We ran DFT-HSE06 on a sheet of GaSe (two layers, parallel, Se over Ga) and found that its ionization potential is 5.97 eV.

We ran DFT-r2SCAN on HfTaZr2Nb2N6 (P3m1) (periodic 2/2 multilayer) and found that its formation energy is -1.51 eV/atom.

When Pb4MnFeSe4Te2 (P3m1) (periodic 2/2 multilayer) is calculated with PET-OMat-S (machine-learned potential), the volume is 27.5 Å³/atom.

When the scandium aluminum indium nitride Sc4AlInN6 (Pmmm) (periodic 1/1 multilayer) is calculated with DFT (LDA) (remark: doubtful), the electron effective mass is 0.36 m_e.

When Hf2SiGeO8 (I-4) is calculated with HSE06@PBE, the computed band gap is 6.57 eV.

When a 2D sheet of Bi2Te2S is calculated with r2SCAN+rVV10, the electron affinity is 4.48 eV.

We ran PET-OMat-S+D3(BJ) (machine-learned potential) on the cadmium magnesium zinc selenide CdMgZn2Se4 (P3m1) and found that its bulk modulus is 55 GPa.

We ran PBE+D3 on the lithium indium arsenide Li2InAs (P4/mmm) and found that its density of states within about 0.4 eV of the Fermi level is 0.304 states/eV per atom.

We ran DFT-PBE on intermetallic W3Mo (P4_2/mmc) and found that its lattice constant a is 5.085 Å, its lattice constant c is 5.038 Å, its density is 16.51 g/cm³, its mean distance to the nearest neighbour is 2.605 Å and its mean distance from Mo to its 14 nearest neighbours is 2.948 Å.

When a 2D sheet of In2SeS (double layer, interlayer rotation 180°, Se at the In top site) is calculated with DFT (LDA) (remark: doubtful), the ionization potential is 6.24 eV.

We ran revPBE+D3(BJ) on a 2D sheet of InGaSSe (2L, θ = 180°, Se-over-hollow registry) and found that its ionization potential is 5.73 eV.

When Pb2GeSi (P-4m2) is calculated with SevenNet-0 (machine-learned potential), the elastic constant C44 is 8.71 GPa and the highest zone-centre vibration of the computed cell is 244.1 cm⁻¹.

We ran optB88-vdW on the niobium molybdenum sulfide NbMoS4 (Cm) and found that its computed band gap is 0.00 eV.

We ran DFT-PBEsol on PbGePAs (Cm) and found that its mean distance from Pb to its 5 nearest neighbours is 2.863 Å.

When Ca4As2O (I4/mmm) is measured, a = 4.537 Å. When anti-Ruddlesden–Popper Ca4As2O is calculated with DFT-PBEsol, the density is 3.488 g/cm³, the mean distance to the nearest neighbour is 2.551 Å, the lattice constant a is 4.508 Å, the lattice constant c is 15.28 Å and the mean distance from As to its 9 nearest neighbours is 3.129 Å.

When intermetallic TiCoPtAl (Pmmm) is calculated with MACE-MPA-0 (machine-learned potential), the volume is 13.9 Å³/atom.